Computed values

DFT-HSE06 gives Mg2HfSn3I14 (P1) a calculated least direct gap of 2.56 eV and a density of 4.31 g/cm³. DFT-r2SCAN gives Rh3Sn(110) surface (Pm-3m) a surface energy of 1.77 J/m². DFT-r2SCAN predicts that InSn2I5(110) surface (Cmcm) has a surface energy of 0.04 J/m². DFT-r2SCAN gives millerite (NiS) (R3m) (nonmagnetic calculation) a calculated band gap of 0.00 eV. In experiments on NiS (hexagonal NiAs-type, low-temperature phase, P63/mmc), the band gap is 0.15 eV (single crystal, optical reflectivity).